| formula | space group | system | method | remark | result | experiment |
|---|---|---|---|---|---|---|
| Sr3BaS4 | Pm-3m | - | mBEEF | - | cell volume per atom 29.5 Å³/atom | - |
| Pt3 Ti2 | C2/m, No. 12 | - | r²SCAN | - | cell volume per atom 15.4 Å³/atom | - |
| As1 Au1 K1 Rb1 | Ama2, No. 40 | pressure: 3 GPa | r²SCAN+D4 | - | cell volume per atom 27.8 Å³/atom | - |
| 2H-ScCuO2 | P63/mmc, No. 194 | +1% uniaxial strain parallel to [0001] | r²SCAN | - | lowest zone-center optical phonon frequency (negative if imaginary) 56.82 cm⁻¹; average ε∞ 5.498; n_avg (long-wavelength limit, mean over directions) 2.345; extraordinary minus ordinary refractive index -0.181 | - |
| Hf1 Ir6 Pt3 Zr2 | C2/m, No. 12 | - | r²SCAN | - | volumetric mass density 18.61 g/cm³; average distance from each atom to its closest neighbor 2.792 Å; a-axis lattice constant 9.657 Å; lattice constant b 5.646 Å; c 6.872 Å; conventional unit cell angle β 91.05 degrees | - |
| Hf2 In1 N1 | R-3m, No. 166 | - | r²SCAN+SOC | - | formation enthalpy -1.09 eV atom⁻¹ | - |
| ScGa2AlN4 | Amm2 | +0.75% uniaxial strain along [100] | MACE-MPA-0 (machine-learned potential) | - | cell volume per atom 12.1 Å³/atom | - |
| P2 Pb1 Zn1 | I-42d, No. 122 | - | GGA-PBEsol | - | compression modulus 64 GPa | - |
| Cu3Sc3SiSe8 | P-4 | - | TASK | - | calculated minimum vertical band gap 1.931 eV | - |
| Al1 O6 Sb2 Sc1 | R3m, No. 160 | strained +1.5% in shear between [1-100] and [0001] | r²SCAN | - | average distance from each atom to its closest neighbor 1.954 Å; shortest Sc–neighbor distance in the first coordination shell 1.996 Å; longest Sc–X distance (X = first-shell neighbor) 2.283 Å | - |
| Cu1 Ga1 Se3 Zn1 | Cm, No. 8 | - | GGA-PBEsol | - | cell volume per atom 21.8 Å³/atom | - |
| ordered Be2Zn0.5Cd0.5Se3 | P1, No. 1 | - | HSE | - | average distance d_avg from Cd to the 4 nearest atoms 2.596 Å | - |
| Rh1 Ta3 | Pm-3n, No. 223 | - | MS2 | - | density of electronic states g(E) within roughly 0.2 eV on either side of the Fermi level 0.489 states/eV per atom | - |
| In2S3 | R-3c | at 4 GPa | PET-MAD-S 1.6 (machine-learned potential) | - | cell volume per atom 21.3 Å³/atom | In2S3 (R-3c) at ambient pressure: volume = 21.83 Å³/atom (diffraction) |
| ordered In0.75Ga0.25As | P-4m2, No. 115 | - | PET-OMAD-S (machine-learned potential) | without LO-TO splitting | highest phonon wavenumber at q = 0 (without LO–TO splitting) 236 cm⁻¹ | - |
| ordered Sn0.25Ge0.75 | R-3m, No. 166 | - | DFT-LDA | - | lowest zone-center optical phonon frequency (negative if imaginary) 40.83 cm⁻¹ | - |